| crystal | symmetry | functional | remark | result | measured |
|---|---|---|---|---|---|
| hexagonal La2O2S | P-3m1 | PBE | - | unit-cell edge length a 4.066 angstrom; unit cell dimension c 6.968 angstrom | a = 4.04 Å (hexagonal) |
| cubic perovskite CsCaCl3 | Pm-3m | revPBE+D3 | - | unit-cell edge length a 5.431 angstrom | a = 5.396 Å (perovskite) |
| CdSb-type ZnSb | - | revPBE | - | unit-cell edge length a 6.339 angstrom; b 7.887 angstrom; unit cell dimension c 8.295 angstrom | a = 6.205, b = 7.746, c = 8.103 Å (orthorhombic ZnSb, 300 K, powder XRD, on the paper's own axes) |
| spinel FeCr2S4 | - | PBE+D3 | D3 may have made this false | unit-cell edge length a 9.899 angstrom | a = 9.966 Å (daubreeite, spinel type, 298 K, X-ray diffraction) |
| alpha-KNO3 | - | r2SCAN+rVV10 | - | unit-cell edge length a 6.051 angstrom; b 5.387 angstrom; unit cell dimension c 9.135 angstrom | a = 6.431 Å (on the paper's own axes) |
| CsCl-type TmAu | Pm-3m | HSE06+D3 | - | unit-cell edge length a 3.473 angstrom | a = 3.516 Å (CsCl type, 298 K) |
| tetragonal intermetallic CeRhIn5 | P4/mmm | revPBE | - | unit-cell edge length a 4.751 angstrom; unit cell dimension c 7.634 angstrom | a = 4.656, c = 7.542 Å (single crystal, single-crystal diffraction) |
| orthorhombic CaTaO2N | Pmc21 | RPBE | - | unit-cell edge length a 7.893 angstrom; b 5.658 angstrom; unit cell dimension c 5.784 angstrom | - |
| tetragonal Zn3As2 (zinc arsenide) | P42/nmc | revPBE+D3 | - | unit-cell edge length a 8.236 angstrom; unit cell dimension c 11.588 angstrom | a = 8.32, c = 11.76 Å (Zn3P2 type) |
| NaInSe2 | R-3m | r2SCANh | - | unit-cell edge length a 3.989 angstrom; unit cell dimension c 20.852 angstrom | a = 3.972, c = 20.89 Å (diffraction) |
| CdI2-type MgI2 | P-3m1 | r2SCAN-L | - | unit-cell edge length a 4.164 angstrom; unit cell dimension c 7.121 angstrom | a = 4.14, c = 6.9 Å (CdI2 type) |
| B33 HfPt | - | PBE | - | unit-cell edge length a 3.398 angstrom; b 10.351 angstrom; unit cell dimension c 4.306 angstrom | - |
| Heusler Ni2TiIn | - | PBE | - | unit-cell edge length a 6.127 angstrom | a = 6.099 Å (Cu2MnAl type) |
| α-ZrSi | Pnma | PBE | - | unit-cell edge length a 7.015 angstrom; b 3.803 angstrom | a = 6.993, b = 3.784, c = 5.3 Å (powder, Debye-Scherrer XRD, on the paper's own axes) |
| orthorhombic SrGa2S4 (strontium gallium sulfide) | Fddd | BEEF-vdW | - | unit-cell edge length a 12.424 angstrom; b 20.861 angstrom; unit cell dimension c 21.290 angstrom | a = 12.222, b = 20.501, c = 20.843 Å (orthorhombic layered, single crystal, 293 K, Fddd setting, single-crystal XRD, on the paper's own axes) |
| tetragonal EuSe2 (europium selenide) | I4/mcm | BLYP | - | unit-cell edge length a 6.531 angstrom; unit cell dimension c 7.938 angstrom | a = 6.396, c = 7.859 Å (tetragonal, single crystal, 273 K, single-crystal X-ray diffraction) |
| orthorhombic RbY(TeO3)2 | Pnma | r2SCANh | - | unit-cell edge length a 13.815 angstrom; b 6.047 angstrom; unit cell dimension c 8.668 angstrom | a = 13.728, b = 6.041, c = 8.632 Å (298 K, diffraction, on the paper's own axes) |
| K2CuNbS4 | Fddd | revPBE | - | unit-cell edge length a 5.631 angstrom; b 13.828 angstrom; unit cell dimension c 24.366 angstrom | a = 5.585, b = 13.132, c = 23.126 Å (diffraction, on the paper's own axes) |
| tetragonal Na2MnGe2Se6 | I4/mcm | revPBE+D3 | D3 may have made this false | unit-cell edge length a 7.542 angstrom; unit cell dimension c 18.659 angstrom | a = 7.772, c = 19.077 Å (153 K, diffraction) |
| monoclinic Na2CdGe2S6 | Cc | HSEsol | - | unit-cell edge length a 7.313 angstrom; b 12.592 angstrom; unit cell dimension c 11.527 angstrom; angle between the a and c axes 98.85 deg | - |
| FeB-type ThSi | - | rev-vdW-DF2 | - | unit-cell edge length a 7.947 angstrom; b 4.124 angstrom; unit cell dimension c 5.882 angstrom | a = 7.88, b = 4.15, c = 5.89 Å (diffraction, on the paper's own axes) |
| double perovskite Sr2CaWO6 | P21/c | PBEsol | - | unit-cell edge length a 5.723 angstrom; b 5.861 angstrom; unit cell dimension c 9.971 angstrom; angle between the a and c axes 125.18 deg | a = 5.77, b = 5.854 Å (powder X-ray diffraction, on the paper's own axes) |
| tetragonal TbB4 (terbium boride) | P4/mbm | rVV10 | - | unit-cell edge length a 7.127 angstrom; unit cell dimension c 4.047 angstrom | a = 7.119, c = 4.029 Å (295 K, synchrotron powder XRD) |
| RbTiO(AsO4) | Pna21 | r2SCAN+D4 | - | unit-cell edge length a 13.236 angstrom; b 6.680 angstrom; unit cell dimension c 10.728 angstrom | a = 13.261, b = 6.679, c = 10.769 Å (295 K, diffraction, on the paper's own axes) |